fluorite-type SiO2 | optB88-vdW (remark: doubtful: it includes the strain energy of another functional's geometry) | structural energy difference relative to the I4/mmm form: 1151 meV/atom
ZrSi2O6 [C2], +1% uniaxial strain along [100] | GLLB-SC | computed lowest direct bandgap: 9.040 eV
SMoO6 [P4/mmm], at 5 GPa | PBEsol | atomic volume: 11.5 Å³ per atom [observed: SMoO6 (C2/c) at ambient pressure: volume 14.02 Å³/atom (diffraction)]
BaPbZr2O6 [Amm2], +2.4% biaxial strain in the (001) plane | HSE06@PBE | computed energy band gap: 4.72 eV